| Crystal | Symmetry | System | Theory | Remark | Result | experiment |
|---|---|---|---|---|---|---|
| hcp cobalt(0001) slab | #194 | t_film = 7.9 Å | LDA | - | total magnetic moment per atom 1.61 Bohr magnetons per atom | - |
| MoZrN2(11-20) slab | #187 | t_film = 6.0 Å | PBE | - | work function Φ 3.57 eV | - |
| TiSiC2 | #156 | - | LDA | - | computed max. energy gap near EF 1.014 eV; computed E_LUMO − E_HOMO 1.014 eV | - |
| ordered Si0.5Sn0.5(1 0 0) slab | #25 | H-capped slab of thickness 14.7 Å | PBEsol | - | computed direct band gap 0.724 eV | - |
| tetragonal rutile vanadium dioxide(1 0 0) slab | - | t_film = 9.1 Å | RPBE | doubtful: it includes the strain energy of another functional's geometry | surface formation energy 0.28 J/m^2 | - |
| Hf2Zr2TaNbN6 | Amm2 | - | vdW-DF | - | density of states N(E) averaged over approximately EF ± 0.4 eV 0.331 states/eV per atom | - |
| copper cobalt sulfide | #227 | - | PET-OMat-S (machine-learned potential) | - | E_form -0.43 eV/atom | - |
| ordered W0.25Mo0.75Co | #187 | - | LDA | doubtful | density of states N(E) averaged over approximately EF ± 0.4 eV 1.180 states/eV per atom; largest local magnetic moment (spin contribution) 0.396 μB | - |
| ordered Mg0.6Zn0.4O(1 0 0) slab | #12 | t_film = 13.1 Å | PBE | - | surface formation energy 2.30 J/m^2 | - |
| Pd2CoMn(1 1 0) slab | #47 | t_film = 4.4 Å | PBE | - | total magnetic moment per atom 1.70 Bohr magnetons per atom | - |
| Ba6HfTiO10 | I-42m | - | SevenNet-0 (machine-learned potential) | doubtful: the cell and its end members may not have kept one structure | excess enthalpy over a mechanical mixture of I4/mcm Ba3TiO5 and I4/mcm Ba3HfO5 3.656 meV atom⁻¹ | - |
| silicon(0 0 1) slab | #206 | H-capped slab of thickness 10.0 Å | r²SCAN | - | centre-to-centre vertical distance between the film's highest and lowest atoms other than hydrogen 7.801 Å; shortest distance between non-H atoms 2.306 Å | - |
| B2SbAs | #160 | neutral B monovacancy (next to 3 As and 1 Sb), 32-atom cell, chemical potentials of the pure elements | LAK | doubtful: it includes the strain energy of another functional's geometry | E_form 1.89 eV | - |
| tetrapalladium sulfide | #114 | - | r²SCAN | - | E_form -0.22 eV/atom | formation enthalpy = -16.5 kcal/mol, or -0.143 eV/atom (298 K) |
| PdCdLi2 | #225 | neutral Li monovacancy, 32-atom cell, chemical potentials of the pure elements | SevenNet-0 (machine-learned potential) | - | E_form 0.69 eV | - |
| tungsten ditelluride | - | 2D sheet | PBE | - | computed max. energy gap near EF 1.201 eV; computed E_LUMO − E_HOMO 1.201 eV | - |
| ordered TiGa0.5Al0.5 | #65 | neutral Ga monovacancy, 32-atom supercell | PBE | - | average outward relaxation of the first-neighbor shell around the defect -0.007 Å; maximum displacement of a host atom from its unrelaxed position 0.049 Å | - |
| AlTi2N | #194 | S incorporated on the N sublattice, sublattice concentration 1/8 | PBE | - | density of states N(E) averaged over approximately EF ± 0.4 eV 0.457 states/eV per atom | - |
| Cd3Th | - | slab model of the (0001) surface, around 10 Å in thickness | r²SCAN+SOC | - | density of states N(E) averaged over approximately EF ± 0.2 eV 0.609 states/eV per atom | - |
| hawleyite (cadmium sulphide) | - | (1 1 0) facet, t_film = 8.4 Å | rSCAN | doubtful: it includes the strain energy of another functional's geometry | surface formation energy 0.44 J/m^2 | - |
| antimony arsenide(11-20) slab | #160 | t_film = 6.1 Å | LDA | - | surface formation energy 0.63 J/m^2 | - |
| NaIO2F2 | Cmcm | Pb substituting for Na, 1 in 4 | LAK | doubtful: it includes the strain energy of another functional's geometry | substitution energy 3.13 eV | - |
| MoSSe | #187 | As incorporated on the Se sublattice, sublattice concentration 1/8 | HSE06 | - | computed max. energy gap near EF 0.491 eV; computed E_LUMO − E_HOMO 0.000 eV | MoSSe (Janus 1H monolayer, P3m1): optical gap = 1.75 eV (monolayer, 77 K, photoluminescence) |
| Ni2CoSi6 | #164 | Au incorporated on the Co sublattice, sublattice concentration 1/4 | PBE | - | density of states N(E) averaged over approximately EF ± 0.4 eV 0.272 states/eV per atom | - |